* SrCaS2 (space group R-3m), +3% biaxial strain in the (10-10) plane, other dimensions held: DD-RSH-CAM computed VBM–CBM gap 4.14 eV
* orthorhombic Cs2Sn2Cl5I (space group Amm2, no. 38), biaxial ε∥ = +1%, (001) plane: HSE06 computed VBM–CBM gap 2.03 eV
* MgSnBr6 (space group R-3), -1.5% biaxial strain in the (0001) plane: evGW@r²SCAN computed VBM–CBM gap 3.53 eV
* tetragonal Cs2CdO2 (space group I4/mmm, no. 139), with the lattice vectors of Rb2CdO2: PBEsol+D3 computed VBM–CBM gap 1.73 eV
* magnesium aluminate spinel (space group Fd-3m, no. 227), biaxial ε∥ = -3%, (110) plane: HSE06 computed VBM–CBM gap 7.37 eV
* trigonal GaAl2P2As (space group P3m1, no. 156), biaxial ε∥ = +0.75%, (0001) plane: M06-SX computed VBM–CBM gap 2.15 eV
* tetragonal Sr3ZnN2O (space group P4/mmm, no. 123), with the lattice vectors of Ba3ZnN2O: revM06 computed VBM–CBM gap 2.65 eV
* cubic YPdAg4 (space group F-43m, no. 216): HSE06 computed VBM–CBM gap 0.00 eV
* cubic Fr2NaGaF6 (space group Fm-3m, no. 225), with the lattice vectors of Fr2NaInF6: r2SCAN computed VBM–CBM gap 6.36 eV
* Y4O (space group Pm-3m): LDA computed VBM–CBM gap 0.00 eV
* hexagonal titanium ditelluride (space group P63mc, no. 186), biaxial ε∥ = +3%, (0001) plane: HSE06+D3(BJ) computed VBM–CBM gap 0.00 eV; vs experiment: unstrained TiTe2 (P-3m1): band gap = 0 eV (metallic, no gap)
* Nb5Cr (space group Cmmm): HSEsol computed VBM–CBM gap 0.00 eV
* L12 TaCo3 (space group Pm-3m), +1.6% biaxial strain in the (111) plane: HSE06 computed VBM–CBM gap 0.00 eV
* hexagonal MgP (space group P-6m2, no. 187): HSE06 computed VBM–CBM gap 0.00 eV
* tetragonal La2ScCu (space group P4mm, no. 99): HSE06 computed VBM–CBM gap 0.00 eV
* monoclinic CdInGaSe2Te2 (space group C2, no. 5), at 1 GPa: HISS computed VBM–CBM gap 2.13 eV